Simulation summary

MnPSe3 [C2/m], constrained to the MnPS3 lattice / LDA+U / largest local magnetic moment (spin contribution) 4.312 μ_B; vs lab value: unstrained MnPSe3 (R-3): ordered moment 3.6 μB (for Mn, 1.5 K, neutron powder diffraction)
GdTlSeTe [R3m] / r2SCAN / largest local magnetic moment (spin contribution) 7.000 μ_B
Ta5V2Fe6 [R-3m] / PBE / largest local magnetic moment (spin contribution) 1.360 μ_B
Ni3TeO6 [R3] / HSEsol (remark: not the ground state) / largest local magnetic moment (spin contribution) 1.709 μ_B; vs lab value: ordered moment 1.93 μB (for Ni, 1.5 K, neutron powder diffraction)
MnTi2ZrO6 [R3] / r2SCAN / largest local magnetic moment (spin contribution) 4.442 μ_B
HfTi3Se8 [Cmmm], constrained to the HfZr3Se8 lattice / vdW-DF2 / largest local magnetic moment (spin contribution) 0.480 μ_B
CsMnI3 [P63/mmc], +3% biaxial strain in the (0001) plane / PBEsol / largest local magnetic moment (spin contribution) 4.324 μ_B; vs lab value: unstrained CsMnI3 (P63/mmc): ordered moment 3.7 μB (powder, for Mn, neutron diffraction)
K2NiO2 [I4/mmm] / r2SCAN / largest local magnetic moment (spin contribution) 1.291 μ_B
Cs2RbCoO3 [P213] / PBE+U / largest local magnetic moment (spin contribution) 2.860 μ_B
NdGdV2O6 [P4/mmm] / HSE06 / largest local magnetic moment (spin contribution) 6.991 μ_B
CoVS2Br2, freestanding sheet, +0.75% equibiaxial in-plane strain / LDA / largest local magnetic moment (spin contribution) 1.536 μ_B / total energy per atom referenced to zero strain 0.880 meV atom⁻¹ / average in-plane stress σ_2D (+ tensile, − compressive) 0.734 N/m
Sc2Fe2N3Cl3 [P-6m2] / HSEsol (remark: not the ground state) / largest local magnetic moment (spin contribution) 3.811 μ_B
VPtSe2Te2 [Pm] / PBE / largest local magnetic moment (spin contribution) 1.587 μ_B
Cd3MnAs2I2 [P3m1], ε_[1-100] = -1%, uniaxial / PBE / largest local magnetic moment (spin contribution) 4.855 μ_B
TiBiAl2O6 [R3] / HSEsol / largest local magnetic moment (spin contribution) 0.896 μ_B
Mn2Te3O9 [P63/m] / PBE+U / largest local magnetic moment (spin contribution) 4.080 μ_B
CuCrHfSe4 [P2/m], ε_[001] = +2%, uniaxial / HSE06 / largest local magnetic moment (spin contribution) 3.113 μ_B
Na2CuF4 [P21/c], (100) plane strained biaxially by -1.5% / PBEsol / largest local magnetic moment (spin contribution) 0.694 μ_B / total energy per atom referenced to zero strain 2.109 meV atom⁻¹ / average in-plane stress (tensile positive) -1.365 GPa
KNiInF6 [Imma] / PBE+U / largest local magnetic moment (spin contribution) 1.840 μ_B
Na2CaFeF7 [Ima2] / r2SCAN / largest local magnetic moment (spin contribution) 4.300 μ_B
Tl2MnNb6O18 [P-3m1] / r2SCAN / largest local magnetic moment (spin contribution) 2.790 μ_B
RbKVO3 [Cmcm] / r2SCAN / largest local magnetic moment (spin contribution) 1.050 μ_B
Cr2V4O13 [Fmmm] / r2SCAN / largest local magnetic moment (spin contribution) 2.300 μ_B
Ti3VO8 [P63mc] / LDA / largest local magnetic moment (spin contribution) 0.752 μ_B
FeRh4SnGe2 [Pbam] / PBE / largest local magnetic moment (spin contribution) 2.710 μ_B
CrGeTe3, sheet, +1.2% biaxial strain in its plane / PBE / largest local magnetic moment (spin contribution) 2.989 μ_B
HfV3O8 [Pm] / PBE (remark: doubtful) / largest local magnetic moment (spin contribution) 0.814 μ_B
Co2ZrO5 [Cmcm] / PBE+U / largest local magnetic moment (spin contribution) 3.080 μ_B
PbSrFeBiO6 [F-43m] / WC (remark: not the ground state) / largest local magnetic moment (spin contribution) 2.414 μ_B
CuMnO2 [P-1], (100) plane strained biaxially by -1.2% / vdW-DF-cx / largest local magnetic moment (spin contribution) 3.462 μ_B / total energy per atom referenced to zero strain 2.104 meV atom⁻¹ / average in-plane stress (tensile positive) -2.549 GPa; vs lab value: unstrained CuMnO2 (triclinic, magnetically ordered, P-1): ordered moment 3.05 μB (powder, for Mn, earlier neutron diffraction)
Mo4GaSe8 [F-43m] / PBEsol / largest local magnetic moment (spin contribution) 0.167 μ_B
Co7Si4 [P-6m2], spins alternating (11-20) planes / PBE / largest local magnetic moment (spin contribution) 0.915 μ_B / energy relative to the ferromagnetically initialized state -2.89 meV per Co atom